Calculated properties

PBEsol run on Ta3Ti2Tl3 (Amm2) finished: calculated density = 13.91 g/cc, mean nearest-neighbour distance = 2.859 Å, a = 4.315 Å, b = 7.780 Å, lattice parameter c = 8.904 Å, mean Ti–neighbor distance (12 nearest neighbors) = 2.976 Å
r2SCAN run on FrRbK₂Br₃Cl (#6) finished: calculated density = 3.450 g/cc, mean nearest-neighbour distance = 3.317 Å, a = 8.360 Å, b = 4.790 Å, lattice parameter c = 8.435 Å, ∠(a, c) of the conventional cell = 109.5 degrees
PBEsol run on chalcopyrite LiAlTe₂ finished: calculated density = 4.064 g/cc, mean nearest-neighbour distance = 2.653 Å, a = 6.341 Å, lattice parameter c = 11.75 Å, mean Al–neighbor distance (4 nearest neighbors) = 2.624 Å; vs expt.: a = 6.351, c = 11.691 Å
HSE06 run on BaInAgSSe2 (Cmcm) finished: calculated density = 6.010 g/cc, mean nearest-neighbour distance = 2.710 Å, a = 4.161 Å, b = 13.60 Å, lattice parameter c = 10.74 Å, mean In–neighbor distance (6 nearest neighbors) = 2.821 Å
r2SCAN run on LaY₂Fe₈Ni (#160) finished: calculated density = 7.117 g/cc, mean nearest-neighbour distance = 2.636 Å, a = 5.185 Å, lattice parameter c = 24.72 Å, mean Ni–neighbor distance (6 nearest neighbors) = 2.534 Å, mean Fe–neighbor distance (6 nearest neighbors) = 2.556 Å
r2SCAN run on Pd₃C (#182) finished: calculated density = 10.46 g/cc, mean nearest-neighbour distance = 2.068 Å, a = 5.040 Å, lattice parameter c = 4.781 Å, mean C–neighbor distance (6 nearest neighbors) = 2.068 Å
r2SCAN run on NiPdSi (P-62m) finished: calculated density = 8.490 g/cc, mean nearest-neighbour distance = 2.419 Å, a = 6.563 Å, lattice parameter c = 3.039 Å, mean Pd–neighbor distance (4 nearest neighbors) = 2.384 Å, mean Ni–neighbor distance (4 nearest neighbors) = 2.538 Å
rev-vdW-DF2 run on Zr₃GeS₂Se₆ (#1) finished: calculated density = 4.964 g/cc, mean nearest-neighbour distance = 2.582 Å, a = 6.459 Å, b = 7.479 Å, lattice parameter c = 7.482 Å, mean Zr–neighbor distance (6 nearest neighbors) = 2.664 Å
r2SCAN run on HfZrPd2Ge2 (Pmn21) finished: calculated density = 10.25 g/cc, mean nearest-neighbour distance = 2.611 Å, a = 3.946 Å, b = 6.681 Å, lattice parameter c = 7.715 Å, mean Zr–neighbor distance (15 nearest neighbors) = 3.099 Å
r2SCAN run on VFe3 (Fmmm) (remark: doubtful) finished: calculated density = 7.445 g/cc, mean nearest-neighbour distance = 2.440 Å, mean Fe–neighbor distance (12 nearest neighbors) = 2.597 Å
r2SCAN run on Nb₂VW₉ (#71) finished: calculated density = 16.40 g/cc, mean nearest-neighbour distance = 2.724 Å, a = 4.488 Å, b = 6.347 Å, lattice parameter c = 13.45 Å, mean V–neighbor distance (8 nearest neighbors) = 2.724 Å
r2SCAN run on HfTi3S8 (R-3m) finished: calculated density = 3.902 g/cc, mean nearest-neighbour distance = 2.443 Å, a = 6.964 Å, lattice parameter c = 17.59 Å, mean Ti–neighbor distance (6 nearest neighbors) = 2.437 Å, mean Hf–neighbor distance (6 nearest neighbors) = 2.521 Å
r2SCAN run on WRu4 (I4/m) finished: calculated density = 13.87 g/cc, mean nearest-neighbour distance = 2.658 Å, a = 6.072 Å, lattice parameter c = 3.821 Å, mean Ru–neighbor distance (12 nearest neighbors) = 2.708 Å
r2SCAN run on Ti₂V₃Al (#38) finished: calculated density = 5.125 g/cc, mean nearest-neighbour distance = 2.556 Å, a = 3.078 Å, b = 4.491 Å, lattice parameter c = 12.92 Å, mean V–neighbor distance (8 nearest neighbors) = 2.652 Å
r2SCAN run on TaRhCu₃Ni (#160) finished: calculated density = 11.90 g/cc, mean nearest-neighbour distance = 2.486 Å, a = 4.720 Å, lattice parameter c = 11.56 Å, mean Ni–neighbor distance (6 nearest neighbors) = 2.361 Å, mean Cu–neighbor distance (6 nearest neighbors) = 2.360 Å
PBEsol run on Mn₈CoNi₃Al₄ (#215) (remark: doubtful) finished: calculated density = 7.074 g/cc, mean nearest-neighbour distance = 2.455 Å, a = 5.684 Å, mean Co–neighbor distance (8 nearest neighbors) = 2.453 Å, mean Ni–neighbor distance (8 nearest neighbors) = 2.464 Å